Crystal; Symmetry; Case; Method; Remark; Result; expt.
MnTe; P63/mmc; +2% biaxial strain in the (0001) plane; GGA-PBEsol; doubtful; N(E) within ~0.2 eV of E_F 0.410 states/eV per atom; -
Al₃Sb₂Bi; I-4m2; -; GGA-PBE; -; formation energy -0.08 eV atom⁻¹; -
GeBi2Sb2S7; P3m1; -; PBE0@PBE; -; calculated E_gap 1.44 eV; -
PtS2; P-3m1; -; optB88-vdW; doubtful: it relaxed to a cell whose proportions differ from the given one's by over 8%; atomic volume 18.9 Å³ per atom; volume = 18.26 Å³/atom (diffraction)
W4S5Se3; Pm; Pm order with 45% unlike pairs; GW (G0W0 from PBE); -; calculated min. direct gap 1.645 eV; -
niobium(IV) selenide; -; 2D sheet; SevenNet-l3i5 (machine-learned potential); -; mean 2D Young's modulus 52.50 N/m; -
ordered CdS₀.₅Se₀.₅; P-4m2; -; r2SCAN+rVV10; -; bulk elastic modulus 59 GPa; -
beryllium sulphate; F-43m; -; HSE03; -; calculated E_gap 7.62 eV; -
NbSnS₄; P-3m1; -; PBE+D3(BJ); -; N(E) within ~0.2 eV of E_F 0.368 states/eV per atom; -
ordered Si₀.₅Ge₀.₅; Pmma; -1.6% uniaxial strain along [001]; GGA-PBEsol; -; lowest zone-centre optic mode frequency (negative when imaginary) 91.18 cm⁻¹; -
hexagonal yttrium(III) oxide; P-3m1; -; GW (G0W0 from PBE); -; calculated E_gap 5.77 eV; Y2O3 (Ia-3): band gap = 5.6 eV (approximate)
Pb₆SSe₂Te₃; C2/m; +2.4% biaxial strain in the (001) plane; PET-OMAD-S (machine-learned potential); -; atomic volume 30.8 Å³ per atom; -